DFT results

* W4Ru2CoCu in Amm2, under uniaxial strain of -2% in the [001] direction: r²SCAN volume 14 Å³/atom
* silver aluminum sulfide (AgAlS2) in P3m1: WC calculated band gap 1.8 eV; vs experiment: AgAlS2 (I-42d): band gap = 3.13 eV (single crystal, room-temperature gap)
* PdSn3 in Pmmn: WC calculated band gap 0.0 eV
* LiBi in Pm-3m: SevenNet-l3i5 (machine-learned potential) volume 23 Å³/atom
* brookite titanium dioxide in Pbca, under biaxial strain of +1.5% in the (001) plane: CHGNet 0.3.0 (machine-learned potential) volume 11 Å³/atom; vs experiment: unstrained TiO2 (Pbca): volume = 10.72 Å³/atom (diffraction)
* Hf2TaNbS8 in P3m1: rVV10 (remark: without LO-TO splitting) highest zone-center phonon frequency 357 cm-1
* Ta2Co7 in C2/m, constrained to the Hf2Co7 lattice: HSE (remark: doubtful: it relaxed to a cell whose proportions differ from the given one's by over 8%) density of states within about 0.2 eV of the Fermi level 0.402 states/eV per atom, spin polarisation near the Fermi level 2.16 %, largest spin moment on one atom 2.101 μB
* Ru2NiAl in Fm-3m, +1% biaxial strain in the (001) plane: WC density of states within about 0.2 eV of the Fermi level 1.151 states/eV per atom, mean Fermi velocity 2.711 10⁵ m/s
* GaAlSe3 in Cmc2_1: r²SCAN+D3(BJ) calculated smallest direct gap 1.380 eV
* YAuSnS3 in Cmcm, +1.5% biaxial (001) strain at constant perpendicular cell length: r²SCAN calculated band gap 1.2 eV
* Sr2Ni4CuSb3 in P-4m2: r²SCAN formation energy -0.5 eV/atom
* Sr2Co3Ag4 in Fmmm: HSE (remark: not the ground state) net magnetic moment 0.6 μB/atom